monoclinic TiW6(110) (space group C2/m) (4.3 Å film) was studied in DFT (r2SCAN), where its work function equals 4.50 eV. Within DFT (r2SCAN), trigonal InGaAlP3 (space group P3m1) (remark: doubtful: it includes the strain energy of another functional's geometry) is found to have a formation energy of -0.52 eV/atom. Nickel on the cobalt site (NiCo) in mattagamite (cobalt ditelluride) (25% Ni) was studied in DFT (PBE) (remark: doubtful), where its density of states within about 0.4 eV of the Fermi level equals 0.730 states/eV per atom, its net spin moment of the cell equals 0.000 μB and its largest spin moment on one atom equals 0.000 μB. Within DFT (PBE), the (11-20) surface of InGaAlAs3 (space group P3m1) (4.2 Å film) is found to have an ionization energy of 5.34 eV. Within r2SCAN+rVV10, hexagonal TaNb2N3(10-10) (space group P-62m) (8.9 Å film) (remark: doubtful: it includes the strain energy of another functional's geometry) is found to have a surface energy of 3.15 J/m2. Within r2SCAN+D3(BJ), a neutral missing aluminum atom (VAl) in rhombohedral AlGaO3 (space group R3c) (40-atom cell) is found to have a net spin moment of the cell of 3 μB and a largest spin moment on one atom of 0.328 μB. Within DFT-LDA, pyrite-type platinum diantimonide (space group Pa-3) is found to have a density of states within about 0.4 eV of the Fermi level of 0.199 states/eV per atom. Experimentally, bulk GaP (zincblende, F-43m) has a smallest direct gap of 2.78 eV (300 K). Within DFT (PBEsol), zincblende gallium monophosphide(110) (space group F-43m) (11.7 Å film) is found to have a calculated smallest direct gap of 1.674 eV. Within hybrid DFT (HSE06), a two-dimensional crystal of rhombohedral ordered InTe0.5Se0.5 (space group R3m) (3 layers) (remark: doubtful) is found to have an electron affinity of 4.09 eV. Within DFT-LDA, a (001)-oriented slab of titanium (Ti) (about 12 Å thick, with Ag for the outermost Ti) is found to have a density of states within about 0.2 eV of the Fermi level of 1.165 states/eV per atom. Within rev-vdW-DF2, a two-dimensional crystal of monoclinic SnPtSe4 (space group P2/c) (2 layers) is found to have an electron affinity of 4.99 eV. Within PET-OMat-S (machine-learned potential), a neutral copper-on-tungsten antisite defect (CuW) in rhombohedral TaWCo3Cu (space group R3m) (24-atom cell, from the pure elements) is found to have a formation energy of -0.01 eV. Within WC, a neutral silver-on-lithium antisite defect (AgLi) (next to 4 Al and 4 Li) in cubic Li2AgAl (space group F-43m) (32-atom cell, from the pure elements) (remark: doubtful) is found to have a formation energy of -0.08 eV. monoclinic MgPbSSe (space group Cm) was studied in DFT (PBE), where its volume equals 23.9 Å³/atom. A neutral Mo vacancy in 2H-MoTe2 (space group P63/mmc) (24-atom cell, Te-rich) was studied in SevenNet-0 (machine-learned potential) (remark: doubtful: it includes the strain energy of another functional's geometry), where its formation energy equals 0.80 eV. Within DFT (PBE), a neutral O vacancy (5-fold site) in LaYAl2O6 (space group R32) (40-atom cell, from the pure elements) is found to have a formation energy of 6.25 eV. A neutral tin-on-silicon antisite defect (SnSi) (site 4 of 4) in rhombohedral ordered Si0.5Ge0.125Sn0.375 (space group R3m) (32-atom cell, from the pure elements) was studied in DFT (PBEsol), where its formation energy equals 0.15 eV. orthorhombic TiTaAl2 (space group Pmmm) was studied in DFT (PBEsol), where its density of states within about 0.4 eV of the Fermi level equals 0.649 states/eV per atom. A neutral native aluminum interstitial (Al_i) in monoclinic GaAl4As3Sb2 (space group Cm) (30-atom cell, from the pure elements) was studied in PBE+D4 (remark: doubtful: it includes the strain energy of another functional's geometry), where its formation energy equals 2.16 eV. fcc lanthanum metal(001) (space group Fm-3m) (7.7 Å film) was studied in r2SCAN+D3(BJ) (remark: doubtful: it includes the strain energy of another functional's geometry), where its surface energy equals 0.84 J/m2. Experiment gives Ge2N2O (Cmc21) a = 9.312, b = 5.755, c = 5.105 Å (time-of-flight neutron diffraction, on the paper's own axes). Within DFT (PBE), orthorhombic Ge2N2O (space group Cmc2_1) is found to have a lattice constant a of 9.459 Å, a lattice constant b of 5.850 Å and a lattice constant c of 5.193 Å. Within DFT (PBE), orthorhombic ordered Ge0.25Si0.75O2(100) (space group Cmmm) (9.1 Å film) is found to have an ionization energy of 7.74 eV. Experimentally, AgP2 (P21/c) has a formation enthalpy of -44.3 kJ/mol. monoclinic silver diphosphide (AgP2) (space group P2_1/c) was studied in PBE+D3, where its formation energy equals -0.03 eV/atom. Within BLYP+D3, Rb2Mg2Br3I3 (space group P-6m2) is found to have a mean electron effective mass of 0.28 m_e. Within hybrid DFT (HSE06), a (001)-oriented slab of Mg2ZnO3 (about 9 Å thick ({110} on the underlying cubic axes)) is found to have a calculated band gap of 2.75 eV. Within WC, rhombohedral ZrNbBSi(11-20) (space group R3m) (3.4 Å film) is found to have an ionization energy of 3.93 eV. Experiment gives bulk CdTe (zinc blende, F-43m) a band gap of 1.5 eV. cubic cadmium(II) telluride(110) (11.5 Å film) was studied in GLLB-SC, where its calculated smallest direct gap equals 2.342 eV. The (100) surface of Sn2ZnO3 (space group C2/m) (13.3 Å film) was studied in DFT (PBEsol), where its surface energy equals 0.52 J/m2. Within DFT (PBEsol), the (11-20) surface of AlBN2 (space group P3m1) (8.6 Å film) is found to have an electron affinity of 2.47 eV. CdZnTe2 (space group P3m1) was studied in r2SCANh, where its calculated widest gap near the Fermi level equals 1.730 eV and its calculated gap between filled and empty levels equals 1.730 eV. Within PET-OMat-S+D3(BJ) (machine-learned potential), monoclinic W3MoSe4Te4 (space group Cm) is found to have a bulk modulus of 52 GPa. Within PBE+D3(BJ), rutile germanium oxide(100) (space group P4_2/mnm) (11.1 Å film) is found to have an electron affinity of 6.25 eV.